Simulation summary

When orthorhombic Ti2N2O (Cmc2_1) (uniaxial strain ε = +0.5% along [100]) is calculated with DFT (LDA), the atomic volume is 15.9 Å³ per atom.

We ran DFT-PBEsol on orthorhombic FeCoNi2 (Pmm2) (+1.6% (010) biaxial strain) and found that its atomic volume is 10.7 Å³ per atom.

We ran DFT-PBE on trigonal Pb2CdSeTe2 (P3m1) (under 3 GPa) and found that its atomic volume is 29.8 Å³ per atom.

When Zn2SSe (P-4m2) is calculated with PET-MAD-S 1.6 (machine-learned potential), the atomic volume is 21.1 Å³ per atom.

When InN (P63mc) is measured, the volume is 15.39 Å³/atom (diffraction). We ran DFT (LDA) on cubic InN (F-43m) and found that its atomic volume is 15.1 Å³ per atom.

When Cr (Im-3m) is measured, the volume is 11.99 Å³/atom (diffraction). When bcc Cr is calculated with CHGNet 0.3.0 (machine-learned potential), the atomic volume is 11.7 Å³ per atom.

When trigonal CdZnS2 (P3m1) is calculated with DFT-PBEsol, the atomic volume is 21.9 Å³ per atom.

We ran PET-OMAD-S (machine-learned potential) on tetragonal Nb3Mo3C4 (P4mm) (under 7.5 GPa) and found that its atomic volume is 11.7 Å³ per atom.

When Sc (P63/mmc) is measured, the volume is 24.97 Å³/atom (diffraction). When hcp Sc (P63/mmc) is calculated with revPBE, the atomic volume is 25.4 Å³ per atom.

When LuS (Fm-3m) is measured, the volume is 18.82 Å³/atom (diffraction). When cubic LuS (F-43m) is calculated with DFT-PBEsol, the atomic volume is 25.5 Å³ per atom.

When LuNiSb (F-43m) is measured, the volume is 20.04 Å³/atom (diffraction). We ran DFT-PBE on MgAgAs-type LuNiSb and found that its atomic volume is 20.6 Å³ per atom.

When rhombohedral Cd5SSe2Te2 (R3m) (uniaxial strain ε = +0.5% along [0001]) is calculated with SevenNet-0 (machine-learned potential), the atomic volume is 31.7 Å³ per atom.

We ran RPBE on tetragonal Cs2PbSnI6 (P4/m) and found that its atomic volume is 51.4 Å³ per atom.

When tetragonal SrAl2SnO6 (P4/mmm) (under 8 GPa) is calculated with DFT (LDA), the atomic volume is 9.6 Å³ per atom.

When TiPd (Pm-3m) is measured, the volume is 16.08 Å³/atom (diffraction). We ran MEAM (force field) on rhombohedral TiPd (R-3m) and found that its atomic volume is 15.6 Å³ per atom.

We ran PBE+D3(BJ) on WMoP2Cl2 (P-6m2) (at 3 GPa) and found that its atomic volume is 16.1 Å³ per atom.

When NiAs-type TiAs (P6_3/mmc) (-0.8% (0001) biaxial strain) is calculated with DFT-PBEsol, the atomic volume is 17.0 Å³ per atom.

When orthorhombic InSbTe4 (Cmmm) is calculated with DFT-r2SCAN, the atomic volume is 35.8 Å³ per atom.

We ran rev-vdW-DF2 on trigonal ZrTi2S6 (P-3m1) and found that its atomic volume is 20.1 Å³ per atom.

When monoclinic Ti7NbN8 (C2/m) (uniaxial strain ε = +1% along [100]) is calculated with PET-OMAD-S (machine-learned potential), the atomic volume is 9.5 Å³ per atom.

Measurements on unstrained WSe2 (P63/mmc) find a volume of 20.26 Å³/atom (diffraction). We ran SevenNet-l3i5+D3(BJ) (machine-learned potential) on 2H-WSe2 (uniaxial strain ε = +2% along [1-100]) and found that its atomic volume is 20.1 Å³ per atom.

When rhombohedral Li2ScTiRh4 (R-3m) is calculated with PET-OMat-S (machine-learned potential), the atomic volume is 14.2 Å³ per atom.

We ran DFT (LDA) on GaAl2N3 (P3m1) (P3m1 order with 17% unlike pairs) and found that its atomic volume is 10.5 Å³ per atom.

We ran PBE+D3(BJ) on hexagonal ScNbSe4 (P-6m2) and found that its atomic volume is 22.2 Å³ per atom.

We ran DFT-PBEsol on KScPb2O6 (Amm2) (at 4 GPa) and found that its atomic volume is 14.6 Å³ per atom.

In experiments on PbFCl (P4/nmm), the volume is 20.31 Å³/atom (diffraction). When matlockite (PbFCl) (P4/nmm) is calculated with PET-OMat-S (machine-learned potential), the atomic volume is 21.1 Å³ per atom.

Measurements on HfO2 (Fm-3m) find a volume of 11.15 Å³/atom (diffraction). We ran LAK on cubic HfO2 and found that its atomic volume is 10.9 Å³ per atom.

We ran rigid-ion Morse (force field) on orthorhombic Ba3Ti2ZrO9 (Cmmm) (-0.8% (001) biaxial strain) and found that its atomic volume is 13.3 Å³ per atom.

We ran AM05 on rhombohedral In4C3 (R-3m) and found that its atomic volume is 17.0 Å³ per atom.

When tetragonal InAlP2 (P-4m2) (+1% (001) biaxial strain) is calculated with DFT-PBEsol, the atomic volume is 23.0 Å³ per atom.

When orthorhombic Sn3ZnO4 (Pmm2) (-2.25% (001) biaxial strain) is calculated with PBE+D3(BJ), the atomic volume is 16.7 Å³ per atom.

When hexagonal VReS2Te2 (P-6m2) (+1.5% (0001) biaxial strain) is calculated with PBE+D3(BJ), the atomic volume is 19.1 Å³ per atom.